Measurements on CrB4 (Pnnm) find a bulk modulus of 230 GPa (powder, high-pressure X-ray diffraction). With DFT-r2SCAN, we obtain for oP10-CrB4 a B_0 of 282 GPa.

With DFT-HSE06, we obtain for Li2OsNbO6 (R3, no. 146) a magnetization M of 0.00 Bohr magnetons per atom.

With DFT-r2SCAN, we obtain for HfMn2Si2 (I4/mmm, no. 139) an enthalpy of formation of -0.56 eV per atom.

Calculations on ScNiZn (Cmcm) with DFT-r2SCAN yield a modulus of rigidity (G) of 52 GPa and an E of 136 GPa.